[DFT-HSE06] PbPo (space group Fm-3m), (001) surface, 6.6 Å film: calculated smallest direct gap = 1.304 eV
[DFT-r2SCAN] Ir4Pt4Cu5Ni (space group P1, triclinic): volumetric mass density = 16.96 g/cc, mean nearest-neighbour distance = 2.599 angstrom, a-axis lattice constant = 5.413 angstrom, b = 5.867 angstrom, c-axis lattice parameter = 7.042 angstrom, average distance between Cu and its 12 nearest neighbours = 2.666 angstrom
[r2SCAN-L] La2Rh2Pd (space group P4/mbm, tetragonal): D(E) averaged from about 0.2 eV below to about 0.2 eV above EF = 0.455 states/eV per atom
[DFT-HSE06] CrPt5, (010)-cut slab, t ≈ 12 Å, outermost Pt atoms replaced with Ni (remark: doubtful): work function = 3.77 eV
[PET-OMAD-S (machine-learned potential)] TaSn3S6Se2, neutral S-site vacancy (site 3 of 6) in a sheet, 36-site supercell, all Δμ = 0 relative to the elemental phases: E_f = 1.71 eV
[rVV10] CdI2-type SnSe2, Cu substitutional on Sn, site fraction 1/9 (remark: doubtful: it relaxed to a cell whose proportions differ from the given one's by over 8%): calculated energy gap between occupied and unoccupied states = 0.000 eV
[r2SCAN+D3(BJ)-ATM+SOC] ZrPtSi2 (space group Cmcm, orthorhombic), Ga substitutional on Si (3-fold site), site fraction 1/36: D(E) averaged from about 0.4 eV below to about 0.4 eV above EF = 0.244 states/eV per atom
[DFT-HSE06] Lu2Cu2In (space group P4/mbm, tetragonal), (100) facet, 7.2 Å thick: work function = 3.36 eV
[DFT-r2SCAN] BaCa2Mg9 (space group C2/m, monoclinic), Sn substitutional on Mg (site 2 of 3), site fraction 1/27: substitutional energy = -0.87 eV
[r2SCAN+rVV10] Pt3Cu2Al3 (space group P4mm, tetragonal), neutral Cu-site vacancy (next to 4 Al and 8 Pt), 32-atom simulation cell: D(E) averaged from about 0.4 eV below to about 0.4 eV above EF = 0.351 states/eV per atom
[SCAN0] MgCd3S3Se (space group P3m1, trigonal), neutral S-site vacancy (site 1 of 3), 32-atom simulation cell: calculated maximum gap around the Fermi energy = 2.991 eV, calculated energy gap between occupied and unoccupied states = 2.991 eV
[HISS] HfNbCS (space group P-6m2, hexagonal): D(E) averaged from about 0.4 eV below to about 0.4 eV above EF = 0.264 states/eV per atom
[HSE06+D3] SrCdAsI (space group R-3m, rhombohedral), 2D sheet, 1 layer thick: energy of cleavage = 0.13 J/m^2
[DFT-PBEsol] PtPd2Au (space group C2/m, monoclinic), Li substitutional on Au, site fraction 1/9: D(E) averaged from about 0.4 eV below to about 0.4 eV above EF = 1.238 states/eV per atom
[HISS] gamma-TeO2 (space group P212121): calculated smallest direct gap = 5.205 eV; vs measured: TeO2 (alpha-TeO2 (paratellurite), P41212): smallest direct gap = 3.79 eV (powder, diffuse reflectance spectroscopy)
[optB88-vdW] Hg3SSeTe (space group Imm2, orthorhombic): calculated VBM–CBM gap = 0.00 eV
[PET-OMat-S (machine-learned potential)] Ca4CuNi3Si8 (space group C2/m, monoclinic): aggregate shear-wave velocity VS = 3.297 km/s, ΘD (elastic) = 418.7 K
[DFT-HSE06] Mo2SeTe3, neutral Te-site vacancy (site 1 of 3) in a sheet, 36-atom simulation cell (remark: doubtful): work function = 4.43 eV
[r2SCAN+SOC] HfTiAl4 (space group F-43m), Pb substituting for Al, 1 in 32: D(E) averaged from about 0.4 eV below to about 0.4 eV above EF = 0.420 states/eV per atom
[r2SCAN+D3(BJ)] Sb2SnTe4Se (space group P1, triclinic): electron band mass = 0.52 m₀
[optB88-vdW] MgGa2 (space group P63/mmc, hexagonal), (0001) facet, 13.6 Å thick: work function = 4.45 eV
[DFT-r2SCAN] Y3Pt8Cu (space group P1, triclinic), neutral interstitial O atom, 36-site supercell, all Δμ = 0 relative to the elemental phases: E_f = -2.88 eV
[HSE12] PtPd3Te8 (space group P-3m1), In substituting for Pd (site 2 of 2), 1 in 9: D(E) averaged from about 0.4 eV below to about 0.4 eV above EF = 0.292 states/eV per atom
[N12-SX] W2S2SeTe (space group Cm, monoclinic), 2D sheet, 2 ML: calculated smallest direct gap = 1.336 eV